Calculated properties

The (110) surface of Fe5Co4Ni in P4/mmm (4.0 Å film) was studied in PBEsol (remark: doubtful), where its net magnetic moment μ equals 2.13 μB per atom.

cubic tripotassium antimonide(1 1 0) (14.5 Å thin film) was studied in LDA, where its average nearest-neighbor distance equals 3.431 Å, its geometric slab thickness excluding atomic radii equals 12.46 Å and its minimum distance between any two atoms equals 3.286 Å.

The (100) surface of tetragonal SrTiO3 in I4/mcm (11.0 Å film) was studied in HSE06, where its theoretical minimum direct band gap equals 4.100 eV. Measurements on bulk SrTiO3 (perovskite, I4/mcm) find a band gap of 3.26 eV (single crystal, 3 K, optical absorption).

Br on the S site (Br_S) in MoSTe in P-3m1 (1 of 8 replaced) was studied in PBE+D3(BJ) (remark: doubtful), where its net spin magnetisation per cell equals 0.172 Bohr magnetons and its largest local magnetic moment (spin contribution) equals 0.042 Bohr magnetons.

The (11-20) surface of MgSiN2 in P3m1 (6.2 Å film) was studied in r2SCAN (remark: doubtful: it includes the strain energy of another functional's geometry), where its surface energy per unit area equals 1.11 J m-2.

Within PBE, ordered Ga0.5Al0.5As in Cm is found to have a volume per atom of 23.8 A^3/atom.

KAgCu6O4 in R-3m was studied in MACE-MPA-0 (machine-learned potential) (remark: doubtful: it relaxed to a cell whose proportions differ from the given one's by over 8%), where its elastic stiffness coefficient c11 equals 70.91 GPa, its elastic stiffness coefficient c12 equals 60.35 GPa, its elastic stiffness coefficient c13 equals 46.40 GPa, its elastic stiffness coefficient c33 equals 64.87 GPa, its elastic stiffness coefficient c44 equals 0.23 GPa and its maximum zone-centre vibrational frequency of the computational cell equals 644.6 cm^-1.

PdNi(0 0 1) in Pmmn (21.6 Å thin film) was studied in vdW-DF-cx, where its vacuum work function equals 4.59 eV.